DFT results

- cubic Sc$_2$O$_3$ in #206: PBE+D3 static dielectric constant ε$_0$ 17; vs measured: static permittivity = 14 (bixbyite)
- BaY2CuO5 in Pnma: r2SCAN+D4, with HSE06's ε∞ static dielectric constant ε$_0$ 17; vs measured: static permittivity = 8.29 (ceramic, at 1 MHz and 10 MHz, sintered density 5.04 g/cm3)
- diamond (C): B3LYP static dielectric constant ε$_0$ 6; vs measured: static permittivity = 5.5 (diamond, undoped)
- orthorhombic CuGeO$_3$: HSEsol static dielectric constant ε$_0$ 7
- rock-salt CoO: r2SCAN+D3, with HSE06's ε∞ (remark: D3 may have made this false) static dielectric constant ε$_0$ 14; vs measured: static permittivity = 12.9 (single crystal, 298 K, dielectric measurement)
- NdAlO3 in R-3c: BLYP static dielectric constant ε$_0$ 30; vs measured: static permittivity = 22 (powder, microwave permittivity)
- tetragonal ZnF$_2$: r2SCANh static dielectric constant ε$_0$ 7
- β-LiGaO$_2$: RPBE static dielectric constant ε$_0$ 8; vs measured: static permittivity = 8.5 (for longitudinal-wave transducer element)
- Cr2O3 in R-3c: BLYP static dielectric constant ε$_0$ 16; vs measured: static permittivity = 11.9
- spinel Na$_2$MoO$_4$: r2SCAN0 static dielectric constant ε$_0$ 6; vs measured: static permittivity = 4.1 (α, ceramic, at 13.394 GHz, sintered at 660 °C)
- CdCl2-type NiCl$_2$ in #166: PBEsol+U (remark: on the crystal relaxed again in that, with a U of 6.2 eV on Ni; relaxed again to a c axis 9% longer than its ground state's) static dielectric constant ε$_0$ 5
- orthorhombic CaTa$_2$O$_6$: DFT-r2SCAN static dielectric constant ε$_0$ 40; vs measured: CaTa2O6 (phase not stated): static permittivity = 21.2 (ceramic, microwave frequency)